Calculated properties

Compound & Symmetry & System & Functional & Computed lowest direct band-gap energy E$_{dir}$ [eV] & observed \\
\hline
Al$_{4}$P$_{2}$AsSb & P$\bar{4}$2m & - & HSE06 & 1.203 & - \\
BaCaAg$_{2}$As$_{2}$ & P$\bar{3}$m1 & - & revPBE0+SOC & 1.038 & - \\
Li3PO4 & P-43m & - & DD-r2SCANH & 10.86 & Li3PO4 (Pnma): optical gap 8.16 eV (single crystal, 293 K, optical absorption edge at K = 100 cm-1) \\
ScInAl$_{2}$N$_{4}$ & I$\bar{4}$ & - & LDA & 3.002 & - \\
GeBiTe$_{3}$ & R$\bar{3}$ & in the unit cell of GeSbTe$_{3}$ & HSE06+D3(BJ) & 0.644 & - \\
beta-bismuth tetratitanate & - & +1% biaxial strain parallel to (001) & DD-r2SCANH & 4.304 & - \\
Cu2ZnSiS4 & Pmn21 & +2.25% uniaxial strain along [001], other dimensions held & r2SCAN & 1.676 & unstrained Cu2ZnSiS4 (wurtz-stannite, Pmn21): smallest direct gap 3.48 eV (single crystal, E parallel to c, extrapolated to 0 K, piezoreflectance) \\
BiSb$_{3}$P$_{4}$O$_{4}$ & P1 & - & M06-SX & 1.753 & - \\